DFT results

Within r2SCAN, a sheet of ZrTiSn2S8 is found to have an E_vac − E_VBM of 6.89 eV.
SnSiO4 [C2221] was studied in SevenNet-0 (machine-learned potential), where its volume equals 17.8 Å3/atom.
GeSiCSn [#156] was studied in rev-vdW-DF2, where its E_f equals 0.39 eV per atom.
Within PBEsol, SiGe [Pmma] (+2.4% uniaxial strain along [001]) is found to have an energy relative to the unstrained structure of 4.131 meV per atom and a uniaxial stress (+ tensile, − compressive) of 2.615 GPa.
Within PBEsol, stishovite (SiO2) [P42/mnm] is found to have a computed band-gap energy of 5.03 eV. Experimentally, SiO2 (P42/mnm) has an optical gap of 8.75 eV (single crystal, 290 K, optical absorption threshold).
A 2D form of Zr2S3Se was studied in LAK, where its E_vac − E_VBM equals 6.64 eV.
Within SevenNet-l3i5 (machine-learned potential), Fe3Co [#65] (-3% axial strain in the [010] direction) is found to have an energy relative to the unstrained structure of 0.749 meV per atom and a uniaxial stress (+ tensile, − compressive) of 0.083 GPa.
Within PBE+D3(BJ), W3MoSe6Te2 [#25] is found to have a length of lattice vector a of 3.337 Å, a b-axis lattice constant of 13.11 Å, a c of 5.764 Å, a volumetric mass density of 9.069 g/cc and a nearest-neighbor distance averaged over all atoms of 2.565 Å.
Within PET-OMat-S+D3(BJ) (machine-learned potential), MgZnSe2 [#156] is found to have an E_f of -0.92 eV per atom.
Cu6AlSn [#25] (+3% axial strain in the [001] direction) was studied in SevenNet-0 (machine-learned potential), where its energy relative to the unstrained structure equals 2.074 meV per atom and its uniaxial stress (+ tensile, − compressive) equals 1.654 GPa.
yttrium orthoniobate [#115] was studied in r2SCAN, where its computed minimum direct energy gap equals 2.537 eV. In experiments on YNbO4 (monoclinic fergusonite, C2/c), the band gap is 4.55 eV (powder, UV-vis diffuse reflectance).
Within PBE, wurtzite gallium mononitride ((11-20) in-plane biaxial strain of -1.5%) is found to have a volume of 11.5 Å3/atom. Experiment gives unstrained GaN (P63mc) a volume of 11.52 Å³/atom (diffraction).
Within HSE06@PBE, HgB2ZrO6 [#148] is found to have a computed minimum direct energy gap of 4.620 eV.
Within RPBE, MgCo3O4 [#156] is found to have a DOS near EF (about ±0.2 eV) of 0.567 states/eV per atom, a spin polarisation in the vicinity of the Fermi level of -77.42 % and a max. atomic spin moment ms of 2.580 μ_B.
Within PBE, GdPtHgAg [#216] is found to have a net magnetization of 1.78 μB/atom.
Within PBEsol, Na3AgH4O4 [Cm] (-2.25% uniaxial strain along [010], other dimensions held) is found to have a nearest-neighbor distance averaged over all atoms of 1.425 Å, a shortest Ag–X distance (X in the first shell) of 2.385 Å and a longest Ag–X distance (X = first-shell neighbor) of 2.588 Å.
PbSnO2Te [#107] was studied in SevenNet-0 (machine-learned potential), where its E_f equals -0.94 eV per atom.
Hf3SiO8 [#71] was studied in RPBE (remark: doubtful: it includes the strain energy of another functional's geometry), where its E_f equals -2.96 eV per atom.
bismuth orthotantalate [#65] was studied in PBEsol, where its volume equals 14.1 Å3/atom. Experiment gives BiTaO4 (Pnna) a volume of 13.72 Å³/atom (diffraction).
Within EAM (force field), Fe4Co3Pt [#123] (remark: doubtful: it relaxed to a cell whose proportions differ from the given one's by over 8%; without LO-TO splitting) is found to have a highest-frequency Γ mode without LO–TO splitting of 322 cm-1.
Within PBEsol, HfZrTi2O8 [#6] (uniaxial strain ∥ [010]: +3%, transverse dimensions constant) is found to have a CBM effective mass of 1.39 m0.
Mg4GeSnO8 [#156] was studied in SevenNet-0 (machine-learned potential), where its Hill shear modulus equals 35.97 GPa, its aggregate Young's modulus Y (VRH) equals 96.36 GPa, its c11 equals 135.0 GPa, its c12 equals 74.65 GPa, its c13 equals 56.63 GPa and its c33 equals 287.3 GPa.
Within r2SCAN, ZrNbCSi [#160] is found to have a volume of 15.1 Å3/atom.
α-caesium lead bromide (shear strain of +0.75% between the [001] and [110] directions) was studied in PBEsol, where its computed minimum direct energy gap equals 1.436 eV.